Computed values

| Compound | Symmetry | System | Method | Remark | Maximum zone-center phonon frequency (no LO-TO splitting) [1/cm] | measured |
|---|---|---|---|---|---|---|
| ordered In0.5Al0.5P | P-4m2, tetragonal | uniaxially strained by -0.5% along [110] | DFT (PBE) | without LO-TO splitting | 402 | - |
| PtS2 | P-3m1, trigonal | (0001) plane strained biaxially by +2%, remaining dimensions unchanged | PET-MAD-S 1.6+D3(BJ) (machine-learned potential) | doubtful: it relaxed to a cell whose proportions differ from the given one's by over 8%; without LO-TO splitting | 337 | PtS2 (P-3m1): highest zone-centre phonon 343 cm⁻¹ (film, Raman) |
| InIrLi2 | F-43m, cubic | - | PET-OMAD-S (machine-learned potential) | without LO-TO splitting | 385 | - |
| L12 Cu3Ag | Pm-3m | - | r2SCAN meta-GGA | without LO-TO splitting | 229 | - |
| MoSSe | P-6m2, hexagonal | uniaxially strained by -2.4% along [1-100] | GFN1-xTB (tight binding) | doubtful: it relaxed to a cell whose proportions differ from the given one's by over 8%; without LO-TO splitting | 395 | MoSSe (P3m1): highest zone-centre phonon 442 cm⁻¹ (film, 1 layer, 10 K, Raman) |
| ordered HfGe0.5Si0.5O4 | Cmm2, orthorhombic | - | DFT (PBEsol) | without LO-TO splitting | 843 | - |
| BiNa6P | P-6m2, hexagonal | +0.75% (0001) biaxial strain | PET-OMAD-S (machine-learned potential) | without LO-TO splitting | 213 | - |
| ordered ScIn0.5Ga0.5O3 | P-3m1, trigonal | uniaxially strained by +1.5% along [0001] | DFT (PBE) | without LO-TO splitting | 632 | - |
| ClK4P | P-6m2, hexagonal | - | PET-MAD-S 1.6 (machine-learned potential) | without LO-TO splitting | 204 | - |
| O4SnZr | Cmmm, orthorhombic | (010) plane strained biaxially by -3%, remaining dimensions unchanged | DFT (PBEsol) | without LO-TO splitting | 827 | - |
| ordered Hg0.5Zn0.5S0.75Se0.25 | P3m1, trigonal | - | SevenNet-0 (machine-learned potential) | without LO-TO splitting | 296 | - |
| CuMgP | Pnma, orthorhombic | -1% (100) biaxial strain | DFT (PBEsol) | without LO-TO splitting | 348 | - |